First-principles data

* La3Cu3P4 in I-43d: r²SCAN magnetization M 0.00 μB/atom
* Cr$_2$Be$_3$B in P6$_3$/mmc, #194: PBEsol volume 8.0 A^3/atom
* LiCuAl$_2$ in Cmmm, #65: a learned potential, on a structure that the potential relaxed and DFT didn't mean atomic volume of the structure optimised with a machine-learned potential and not with DFT 15.29 A^3/atom, MLIP formation energy (MLIP-relaxed structure, no DFT relaxation) -0.181 eV per atom, ML-potential decomposition energy (negative if stable, structure relaxed by the potential and not by DFT) 28 meV per atom
* TlAsO$_3$ in Pma2, #28: r²SCAN electron band mass 0.48 m0
* La$_4$Pt$_2$Au in C2/c, #15: r²SCAN formation enthalpy -0.98 eV per atom
* CsCdIn6 in R-3m: r²SCAN magnetization M 0.00 μB/atom
* gamma-manganese(IV) oxide in C2/m, #12: r2SCAN+U largest site-resolved magnetic moment 2.60 μ_B, magnetization 0.40 T, E(lowest non-FM order) − E(FM) -26 meV per magnetic atom; vs measured: MnO2 (rutile, P42/mnm): ordered moment 2.34 μB (for Mn, neutron scattering)
* Sr$_2$FeO$_3$ in Immm, #71: r²SCAN electron band mass 0.71 m0